First-principles data

According to DFT-HSE06, Ba2OsInO6 (Fm-3m, no. 225) (remark: not the ground state) has a calculated bandgap of 2.23 eV.
At the DFT-PBEsol level, palladium(II) metaarsenate (P-31m, no. 162) shows a calculated bandgap of 0.00 eV.
According to DFT-PBEsol, Zn2Sc3AlO8 (R-3m, no. 166) (+2% biaxial strain parallel to (0001), zero out-of-plane strain) has a mean nearest-neighbour (NN) spacing of 2.005 Å, a minimum first-shell distance around Al of 1.987 Å and a longest Al–X distance (X = first-shell neighbor) of 1.987 Å.
According to DFT-PBE, Rh2Co2Pb5 (Fmmm, no. 69) has a V/N of 20.7 A^3/atom.
At the SevenNet-0 (machine-learned potential) level, VMnNi6 (Pmm2, no. 25) (under +3% shear between [010] and [100]) shows an elastic strain energy of 1.903 meV/atom and a shear stress of 1.819 GPa.
At the DFT (LDA) level, 1T-SnSe2 (P-3m1) (-1.5% biaxial strain in the (0001) plane, other dimensions held) shows a frequency of the lowest Γ-point optical mode (negative values denote imaginary frequencies) of 131.2 1/cm.
According to DFT-PBE, ordered Sn0.5Ge0.5 (P63mc, no. 186) has a density of 5.303 g/cm³, a mean nearest-neighbour (NN) spacing of 2.686 Å, a lattice constant a of 4.382 Å, a length of lattice vector c of 7.206 Å and a minimum nearest-neighbour distance for Sn of 2.686 Å.
According to HSE06@PBE, Hf3GeO8 (P-4m2, no. 115) has a calculated lowest direct band-gap energy E_dir of 2.550 eV.
At the GFN1-xTB (tight binding) level, a 2D sheet of ZrSSe shows a frequency of the lowest Γ-point optical mode (negative values denote imaginary frequencies) of 100.1 1/cm.
Measurements on unstrained Li8PbO6 (R-3) find a volume of 9.24 Å³/atom (diffraction). At the MACE-MPA-0 (machine-learned potential) level, octalithium plumbate (R-3, no. 148) (under biaxial strain of -2% in the (11-20) plane) shows a V/N of 9.4 A^3/atom.
According to DFT-PBE, 4H-germanium (P63/mmc, no. 194) (pressurized to 8 GPa) has an enthalpy referenced to the diamond-type (A4) structure of 12.04 meV/atom.
At the optB88-vdW level, CdI2-type hafnium(IV) sulfide shows a frequency of the lowest Γ-point optical mode (negative values denote imaginary frequencies) of 146.8 1/cm.